crystal  space group  system  method  calculated E$_g$ (direct) [eV]  measured
rhombohedral ordered Zr$_{0.75}$Ti$_{0.25}$S$_2$  R$\bar{3}$m, #166  at p = 1 GPa  HSEsol  1.039  -
In3Al3P2Sb3As  P1  on the lattice of In3Ga3P2Sb3As  HSE06 hybrid DFT  1.104  -
trigonal HfMo$_2$S$_8$  P$\bar{3}$m1, #164  -  SCAN  0.924  -
InAlPAs  Cm  -  DFT (PBEsol)  1.020  -
orthorhombic Ti$_3$Pd$_3$GeSi$_2$  Imm2, #44  -  r2SCAN meta-GGA  0.992  -
Ge6SSe3Te2  P3m1  -  HSE06 hybrid DFT  0.975  -
orthorhombic CsAgZnSe$_2$  Cmme, #67  fixed CsAuZnSe$_2$ cell  GW (G0W0@r2SCAN)  3.396  -
trigonal YTaN$_2$O  P3$_2$21, #154  -  DFT (PBEsol)  1.675  YTaN2O (alloy, Pnma): band gap = 2.1 eV (diffuse reflectance)